{"formula": "V₂PdAuS₄", "sg": "#149", "case": "uniaxially strained by +0.5% along [0001]", "xc": "PBEsol", "V/N [Å^3/atom]": 16}
{"formula": "Sc₂FeGe₄Sn₂", "sg": "#139", "xc": "r2SCAN", "calculated bandgap [eV]": 0.0}
{"formula": "TaRh₂", "sg": "#65", "case": "+0.75% (100) biaxial strain", "xc": "PBEsol", "V/N [Å^3/atom]": 15}
{"formula": "VFePd₄", "sg": "#65", "case": "in the NbFePd₄ lattice", "xc": "PBEsol", "remark": "doubtful", "electronic density of states near the Fermi level (within about 0.4 eV) [states/eV per atom]": 0.819, "largest atomic spin magnetic moment [μ_B]": 2.864}
{"formula": "ordered Mg₀.₅Zn₀.₅S", "sg": "#115", "case": "-0.75% (001) biaxial strain", "xc": "SevenNet-l3i5 (machine-learned potential)", "energy relative to the unstrained structure [meV atom⁻¹]": 0.519, "average in-plane stress (σxx + σyy)/2 (tensile > 0) [GPa]": -0.513}
{"formula": "LaVS₄", "sg": "#88", "xc": "revPBE0", "calculated min. direct gap [eV]": 2.434}
{"formula": "Gd₂Ni₂In", "sg": "#127", "xc": "PBEsol", "electronic density of states near the Fermi level (within about 0.2 eV) [states/eV per atom]": 0.710, "DOS spin polarization near EF [%]": -6.66, "polycrystalline shear modulus in the Voigt-Reuss-Hill approximation [GPa]": 37.02, "E_Hill [GPa]": 97.36, "second-order elastic constant C11 [GPa]": 127.1, "second-order elastic constant C12 [GPa]": 65.96}
{"formula": "BaCu₂Si", "sg": "#59", "xc": "BLYP", "electronic density of states near the Fermi level (within about 0.2 eV) [states/eV per atom]": 0.360}
{"formula": "NiVO₄", "sg": "#13", "xc": "PBEsol", "V/N [Å^3/atom]": 9}
{"formula": "MnAl2GeO6", "sg": "R3", "xc": "HSE06", "V/N [Å^3/atom]": 9}
{"formula": "NaB₆C", "sg": "#38", "case": "+3% (001) biaxial strain", "xc": "PBEsol", "CBM effective mass [m0]": 0.35}
{"formula": "Cr2Se2ClI", "sg": "Pmm2", "xc": "optB88-vdW", "net magnetization [μ_B/atom]": 1.0}
{"formula": "Hf₂CoGe", "sg": "#11", "xc": "HISS", "V/N [Å^3/atom]": 17}
{"formula": "Na2MgSnS4", "sg": "I-42m", "xc": "HSE06", "ΔHf [eV per atom]": -1.0}
{"formula": "COS (carbonyl sulphide)", "sg": "#160", "case": "under 2 GPa pressure", "experiment": "COS (R3m): refractive index = 1.574 (film, at 670 nm, 50 K, two-angle laser interferometry)", "xc": "HSE06+BSE", "lowest direct exciton binding energy [eV]": 3.206, "lowest bright exciton energy [eV]": 4.981, "BSE refractive index at 589 nm": 1.893}
{"formula": "Mo₂IrCo", "sg": "#123", "xc": "MACE-MPA-0 (machine-learned potential)", "polycrystalline shear modulus in the Voigt-Reuss-Hill approximation [GPa]": 138.0, "E_Hill [GPa]": 358.2, "second-order elastic constant C11 [GPa]": 407.6, "second-order elastic constant C12 [GPa]": 242.3, "second-order elastic constant C13 [GPa]": 214.8, "second-order elastic constant C33 [GPa]": 500.2}
{"formula": "Te2O2SeS", "sg": "Pm", "case": "-1% biaxial strain in the (001) plane", "xc": "SevenNet-l3i5+D3(BJ) (machine-learned potential)", "remark": "doubtful: it relaxed to a cell whose proportions differ from the given one's by over 8%", "V/N [Å^3/atom]": 18}
{"formula": "TiCu₂Al", "sg": "#194", "case": "+0.75% (0001) biaxial strain", "xc": "r2SCAN", "electronic density of states near the Fermi level (within about 0.2 eV) [states/eV per atom]": 0.397, "energy relative to the unstrained structure [meV atom⁻¹]": 1.299, "average in-plane stress (σxx + σyy)/2 (tensile > 0) [GPa]": 2.376}
{"formula": "In₂Al₅P₃As₄", "sg": "#160", "case": "under 3 GPa pressure", "xc": "PET-OMat-S (machine-learned potential)", "V/N [Å^3/atom]": 23}
{"formula": "NbCu₄", "sg": "#166", "xc": "PET-OMat-S (machine-learned potential)", "lowest zone-center optical phonon frequency (negative if imaginary) [cm-1]": 67.89}
{"formula": "GeCN₂", "sg": "#194", "xc": "r2SCAN", "V/N [Å^3/atom]": 13}
{"formula": "monoclinic gallium sesquiselenide", "experiment": "band gap = 1.98 eV (β, 300 K, electrical)", "xc": "PBEsol", "calculated min. direct gap [eV]": 1.039}
{"formula": "Ir2Ni2Ge3Si", "sg": "Pm", "xc": "LDA", "V/N [Å^3/atom]": 14}
{"formula": "Cd₂Al₂SiGeO₈F₂", "sg": "#5", "case": "-2.4% strain along [010], no Poisson relaxation", "xc": "HSE06", "calculated bandgap [eV]": 4.6}
{"formula": "ScCu₄Cd", "sg": "#216", "xc": "MACE-MPA-0 (machine-learned potential)", "aggregate compressional wave velocity VP [km/s]": 4.764, "transverse sound velocity vt of the polycrystalline aggregate [km/s]": 2.534, "Debye temperature (elastic) [K]": 343.2}
{"formula": "SiO2", "sg": "P6222", "xc": "LDA", "structural energy difference relative to the Fd-3m form [meV atom⁻¹]": -14.84}
{"formula": "LaFeSe₃", "sg": "#62", "case": "AFM, alternating (110) planes", "xc": "r2SCAN", "D_calc [g/cm^3]": 6.022, "mean distance to the closest neighbouring atom [Å]": 2.634}
{"formula": "BaSrPb₂S₄", "sg": "#10", "case": "in the BaSrPb₂Se₄ lattice", "xc": "PET-MAD-S 1.6 (machine-learned potential)", "polycrystalline shear modulus in the Voigt-Reuss-Hill approximation [GPa]": 24.03, "E_Hill [GPa]": 58.21, "νH": 0.211, "aggregate compressional wave velocity VP [km/s]": 3.610, "transverse sound velocity vt of the polycrystalline aggregate [km/s]": 2.184, "Debye temperature (elastic) [K]": 227.2}
{"formula": "YAu₄Ag₂", "sg": "#139", "case": "-1% (001) biaxial strain", "xc": "PBEsol", "V/N [Å^3/atom]": 19}
{"formula": "Mg5RhAg", "sg": "P4/mmm", "xc": "HSE06", "bulk elastic modulus [GPa]": 57}
{"formula": "Cr2C", "sg": "Fddd", "case": "-3% biaxial strain in the (001) plane", "xc": "PBEsol", "V/N [Å^3/atom]": 8}
{"formula": "W₃VSe₈", "sg": "#187", "xc": "LDA", "remark": "doubtful: it includes the strain energy of another functional's geometry", "ΔHf [eV per atom]": -0.6}